| Crystal | Symmetry | System | Method | Remark | Result | measured |
|---|---|---|---|---|---|---|
| monoclinic Ga2O3 (100) surface | - | slab thickness = 6.1 Å | PBEsol | - | calculated band gap 1.9 eV | bulk Ga2O3 (β, C2/m): optical gap 4.7 eV (single crystal, (100) face, UV transmission) |
| ordered PtGe0.5Si0.5 (010) surface | P2_1/m, #11 | slab thickness = 7.4 Å | LDA | doubtful: it includes the strain energy of another functional's geometry | surface energy 1.6 J/m2 | - |
| YCuZn2 | Fm-3m, #225 | - | PW91 | - | density of states within about 0.4 eV of the Fermi level 0.361 states/eV per atom; highest zone-centre vibration of the computed cell 235.5 cm⁻¹ | - |
| half-Heusler LuAuSn (110) surface | - | slab thickness = 11.8 Å | vdW-DF-C09 | - | density of states within about 0.2 eV of the Fermi level 0.434 states/eV per atom | - |
| Cu2CdTiS4 (100) surface | I-42m, #121 | slab thickness = 8.2 Å | PBE | doubtful: it includes the strain energy of another functional's geometry | surface energy 0.8 J/m2 | - |
| zinc-blende ZnS (110) surface | F-43m, #216 | slab thickness = 17.1 Å | PBE | - | electron affinity 3.6 eV | electron affinity 3.8 eV ((110) face, photoemission ionisation energy minus band gap) |
| TlYS2 (11-20) surface | R-3m, #166 | slab thickness = 4.0 Å | WC | - | calculated band gap 2.5 eV | - |
| AgInTe2 (11-20) surface | R3m, #160 | slab thickness = 6.6 Å | PBEsol | - | electron affinity 4.6 eV | - |
| ordered Zr0.5Ti0.5O2 (110) surface | Pmc2_1, #26 | slab thickness = 10.8 Å | PBE | - | electron affinity 4.2 eV | - |
| TiSn3S6Se2 | Cm | As substituting for Se (next to 2 Sn and 1 Ti), 1 in 4 | PBEsol | - | lattice constant a 12.08 Å; lattice constant b 7.554 Å; lattice constant c 7.180 Å; mean distance from the doped site to its 3 nearest neighbours 2.761 Å; change in volume per atom -1.036 % | - |
| face-centered cubic Ti (110) surface | - | slab thickness = 10.0 Å | MEAM (force field) | - | surface energy 2.3 J/m2 | Ti (phase not stated): mean surface energy 1.7 J/m² (high temperature, printed temperature unit doubtful) |
| CdHgAsI | R3m, #160 | neutral Hg-site vacancy (VHg), 28-atom supercell | PBE0 | - | largest spin moment on one atom 0.535 μB | - |
| PdAu (10-10) surface | R-3m, #166 | slab thickness = 5.7 Å | SevenNet-0 (machine-learned potential) | - | surface energy 1.2 J/m2 | - |
| Cs4HfZrI7Br5 | P1, #1 | - | PBEsol | - | mean distance from Br to its nearest neighbour 2.595 Å | - |
| Mg3ZnSn2O8 | R-3m, #166 | - | MACE-MPA-0 (machine-learned potential) | - | transverse speed of sound in a polycrystal 3.533 km/s; elastic Debye temperature 518.4 K | - |
| zinc-blende AlP | F-43m | (110) surface, 11.7 Å film | HSE06@PBE | - | calculated band gap 2.0 eV | bulk AlP (zincblende, F-43m): band gap 2.42 eV (300 K, indirect) |
| PtPd3Ni2Si3 (010) surface | Amm2, #38 | slab thickness = 15.9 Å | PBE | - | density of states within about 0.2 eV of the Fermi level 0.288 states/eV per atom | - |
| In3Ga3P2As4 | P2, #3 | C replacing P (CP), 1/4 substitution | PBE | - | lattice constant a 5.752 Å; lattice constant b 5.866 Å; lattice constant c 9.213 Å; mean distance from the doped site to its 4 nearest neighbours 2.154 Å; change in volume per atom -4.018 % | - |
| Cs3Rb3Cl3IBr2 | Cmm2, #35 | - | PBEsol | - | lattice constant a 5.815 Å; lattice constant b 17.48 Å; lattice constant c 8.280 Å; density 4.137 g/cm³; mean distance to the nearest neighbour 3.474 Å; shortest distance between two atoms 3.407 Å | - |
| Ru (10-10) surface | - | slab thickness = 18.8 Å | PBE | - | mean distance to the nearest neighbour 2.646 Å; distance between the film's outermost nuclei 17.08 Å; shortest distance between two atoms 2.618 Å | - |
| CoCuAl3 | P3m1 | - | SevenNet-l3i5 (machine-learned potential) | - | lowest optical phonon at the zone centre (negative if imaginary) 147.5 cm⁻¹ | - |
| Ge (001) surface | - | H-capped slab of thickness 8.5 Å | r2SCAN+rVV10 | - | calculated smallest direct gap 1.562 eV | - |
| InAl2PAs2 (100) surface | Imm2, #44 | slab thickness = 8.2 Å | HSE06@PBE | - | calculated smallest direct gap 2.238 eV | - |
| ordered W0.5Mo0.5O3 | P4mm, #99 | N replacing O (NO) (next to 1 W), 4.17% N substitution | PBEsol | - | net spin moment of the cell 1 μB; largest spin moment on one atom 0.376 μB | - |
| IrNiSi2 (010) surface | Pmc2_1, #26 | slab thickness = 17.9 Å | AM05 | - | density of states within about 0.2 eV of the Fermi level 0.378 states/eV per atom | - |
| HfTiGe2Si2 (110) surface | F222, #22 | slab thickness = 4.3 Å | PBEsol | - | density of states within about 0.2 eV of the Fermi level 0.644 states/eV per atom | - |
| B12AsP | R3m | neutral B-on-P antisite, 56-atom cell, from the pure elements | PBEsol | - | formation energy 4.3 eV | - |
| GaAlO3 | R32, #155 | Zn replacing Al (ZnAl), 25% Zn substitution | LDA | - | net spin moment of the cell 1 μB; largest spin moment on one atom 0.112 μB | - |
| ordered CoGe0.25Si0.75 | R3, #146 | neutral Ge-site vacancy (VGe), 32-atom supercell | PBE | doubtful: the moment doesn't fit the electron count, so bands are partly filled on this k-mesh | calculated gap between filled and empty levels 0.000 eV | - |
| Fe4Co (001) surface | C2/m, #12 | slab thickness = 10.3 Å | WC | doubtful | density of states within about 0.2 eV of the Fermi level 2.092 states/eV per atom | - |
| HfZrSe3Te | P21/m | sheet, 2 layers | PBE+D3(BJ) | - | work function 5.0 eV | - |
| ordered Mg0.5Cd0.5 | P3m1, #156 | neutral Cd-site vacancy (VCd) (site 3 of 3), Mg-rich limit, 24-atom supercell | PW91 | doubtful: it includes the strain energy of another functional's geometry | formation energy 0.7 eV | - |